Calculated properties

crystal; symmetry; case; method; remark; result; lab value
Mg2YPd4Al; R-3m, #166; -; r²SCAN; -; "unit-cell edge length a 4.543 Å; lattice parameter c 22.71 Å"; -
HfAu2Zn; -; (110) film, around 9 Å in thickness; GGA-PBEsol; -; "unit-cell edge length a 4.594 Å; b lattice parameter 6.498 Å; mean nearest-neighbor separation 2.761 Å; thickness excluding van der Waals radii 7.244 Å"; -
In5Se8; I-4m2, #119; Pb at the In position (6-fold site), 1 out of 10; r²SCAN; -; "unit-cell edge length a 7.944 Å; lattice parameter c 11.38 Å; average distance from the dopant site to its 6 nearest neighbors 2.823 Å; lattice volume change on a per-atom basis 0.813 %"; -
Ca2Zn3Al; P6_3/mmc, #194; Mg at the Zn position, 1 out of 18; r²SCAN; -; "unit-cell edge length a 5.638 Å; lattice parameter c 8.796 Å; average distance from the dopant site to its 12 nearest neighbors 3.069 Å; lattice volume change on a per-atom basis 1.450 %"; -
VAl2B2O7; R32; W substituting for V, 1 in 4; r²SCAN; -; "unit-cell edge length a 4.655 Å; lattice parameter c 23.05 Å; average distance from the dopant site to its 6 nearest neighbors 2.224 Å; lattice volume change on a per-atom basis 0.275 %"; -
Ti2Nb5Mo; I4/mmm, #139; Ta at the Nb position (8-fold site), with 10% tantalum; r²SCAN; -; "unit-cell edge length a 4.617 Å; lattice parameter c 13.08 Å; average distance from the dopant site to its 8 nearest neighbors 2.800 Å; lattice volume change on a per-atom basis 0.029 %"; -
Ga4Al4ON7; R3m; middle pair; r²SCAN; -; "unit-cell edge length a 6.298 Å; lattice parameter c 30.86 Å; closest separation of the O atom pair 4.380 Å"; -
Y4ZnGa3; Pmm2, #25; Si at the Ga position (site 3 of 3), 1 out of 12; r²SCAN; -; "unit-cell edge length a 4.065 Å; b lattice parameter 4.295 Å; lattice parameter c 10.90 Å; average distance from the dopant site to its 2 nearest neighbors 2.555 Å; lattice volume change on a per-atom basis -0.580 %"; -
SrPt4P6; C2/c, #15; As at the P position (site 3 of 3), 1 out of 24; r²SCAN; -; "unit-cell edge length a 8.322 Å; b lattice parameter 8.021 Å; lattice parameter c 11.52 Å; average distance from the dopant site to its 4 nearest neighbors 2.425 Å; lattice volume change on a per-atom basis 0.555 %"; -
CoPdNi3; Cm, #8; -; GGA-PBEsol; -; "unit-cell edge length a 4.396 Å; b lattice parameter 2.539 Å; lattice parameter c 10.31 Å; density 9.960 g/cc; mean nearest-neighbor separation 2.455 Å; avg. distance from Co to its 12 NNs 2.486 Å"; -
CoPtNi3; I4mm, #107; -; GGA-PBEsol; -; "unit-cell edge length a 2.577 Å; lattice parameter c 17.30 Å"; -
YInO3 (yttrium indium oxide); P6_3cm, #185; Sb at the In position, 1 out of 6; r²SCAN; -; "unit-cell edge length a 6.319 Å; lattice parameter c 12.32 Å; average distance from the dopant site to its 5 nearest neighbors 2.196 Å; lattice volume change on a per-atom basis 1.127 %"; -
inverse perovskite Sr3SnO; -; Si at the Sn position, 1 out of 7; r²SCAN; -; "unit-cell edge length a 5.131 Å; average distance from the dopant site to its 12 nearest neighbors 3.596 Å; lattice volume change on a per-atom basis -0.897 %"; -
PdF3 (palladium(II,IV) fluoride); P321, #150; -; r²SCAN; -; "unit-cell edge length a 5.495 Å; lattice parameter c 7.033 Å"; a = 5.05, c = 7.08 Å (diffraction)
MgS (magnesium sulphide); Pmmn, #59; Bi at the Mg position (site 2 of 2), 1 out of 24; HSE; -; "unit-cell edge length a 4.062 Å; b lattice parameter 12.49 Å; lattice parameter c 5.887 Å; average distance from the dopant site to its 4 nearest neighbors 2.820 Å; lattice volume change on a per-atom basis 1.559 %"; -
Ag5Te2Se; C2/c, #15; -; r²SCAN; -; "unit-cell edge length a 4.637 Å; b lattice parameter 13.69 Å; lattice parameter c 13.21 Å; density 6.921 g/cc; mean nearest-neighbor separation 2.658 Å; angle between the a and c axes of the conventional cell 90.76 degrees"; -
Ba3Zr2TaO9; P-3m1; F substituting for O (next to 2 Zr), 1 in 18; r²SCAN; -; "unit-cell edge length a 5.902 Å; lattice parameter c 7.240 Å; average distance from the dopant site to its 2 nearest neighbors 2.247 Å; lattice volume change on a per-atom basis 0.656 %"; -
Ca4SnP; P4/mmm, #123; Ga at the Sn position, 1 out of 4; r²SCAN; -; "unit-cell edge length a 5.076 Å; lattice parameter c 7.131 Å; average distance from the dopant site to its 8 nearest neighbors 3.053 Å; lattice volume change on a per-atom basis -0.756 %"; -
HfTaAg; P4/nmm, #129; -; r²SCAN; -; "unit-cell edge length a 3.415 Å; lattice parameter c 9.684 Å; density 13.74 g/cc; mean nearest-neighbor separation 2.863 Å; smallest interatomic separation 2.835 Å"; -
SrAuAs; P6_3/mmc, #194; Ge at the As position, 1 out of 8; r²SCAN; -; "unit-cell edge length a 4.466 Å; lattice parameter c 8.646 Å; average distance from the dopant site to its 3 nearest neighbors 2.515 Å; lattice volume change on a per-atom basis 0.438 %"; -
YPb2SbO6; C2/m, #12; -; r²SCAN; -; "unit-cell edge length a 10.04 Å; b lattice parameter 5.854 Å; lattice parameter c 5.953 Å"; -
BiGaSnTe; R3m, #160; Si at the Sn position, 1 out of 7; r²SCAN+D3(BJ); -; "unit-cell edge length a 4.269 Å; lattice parameter c 25.49 Å; average distance from the dopant site to its 4 nearest neighbors 2.594 Å; lattice volume change on a per-atom basis -1.463 %"; -
GeSi12C3; P1, #1; -; r²SCAN; -; "unit-cell edge length a 3.519 Å; b lattice parameter 6.237 Å; lattice parameter c 12.22 Å"; -
Ag2InSe2S; Cc, #9; Sn at the In position, 1 out of 6; r²SCAN; -; "unit-cell edge length a 7.252 Å; b lattice parameter 12.70 Å; lattice parameter c 7.174 Å; average distance from the dopant site to its 4 nearest neighbors 2.536 Å; lattice volume change on a per-atom basis 0.372 %"; -
Li4NbFe3O12; P2; Mn substituting for Fe (site 2 of 3), 1 in 6; r²SCAN; not the ground state; "unit-cell edge length a 4.812 Å; b lattice parameter 8.124 Å; lattice parameter c 4.886 Å; average distance from the dopant site to its 6 nearest neighbors 1.880 Å; lattice volume change on a per-atom basis 0.546 %"; -
CuBSSe; I2_12_12_1, #24; Br at the S position, 1 out of 8; r²SCAN; -; "unit-cell edge length a 5.123 Å; b lattice parameter 5.258 Å; lattice parameter c 9.417 Å; lattice volume change on a per-atom basis 2.868 %"; -
CsKO8Cl2; R-3m, #166; -; HSE; -; "unit-cell edge length a 5.795 Å; lattice parameter c 22.20 Å; density 2.862 g/cc; mean nearest-neighbor separation 1.709 Å; avg. distance from Cl to its 4 NNs 1.432 Å"; -
RuIr2NiAl4; P4mm, #99; Ag at the Ir position (14-fold site), 1 out of 8; r²SCAN; -; "unit-cell edge length a 2.996 Å; lattice parameter c 11.68 Å; average distance from the dopant site to its 14 nearest neighbors 2.789 Å; lattice volume change on a per-atom basis 1.123 %"; -
Ru7CuAl6; P4/mmm, #123; Cd at the Al position (site 1 of 3), with 16.7% cadmium; r²SCAN; -; "unit-cell edge length a 2.980 Å; lattice parameter c 21.48 Å; average distance from the dopant site to its 8 nearest neighbors 2.826 Å; lattice volume change on a per-atom basis 3.365 %"; -
Pd6AgBi; P4/mmm, #123; -; r²SCAN; -; "unit-cell edge length a 5.645 Å; lattice parameter c 4.095 Å"; -
CoNiAs; F-43m, #216; -; r²SCAN; -; "unit-cell edge length a 5.367 Å; density 8.273 g/cc; mean nearest-neighbor separation 2.324 Å; smallest interatomic separation 2.324 Å"; -
HfTi3Mo4C8; P2/m, #10; -; r²SCAN; -; "unit-cell edge length a 5.334 Å; b lattice parameter 6.168 Å; lattice parameter c 5.389 Å"; -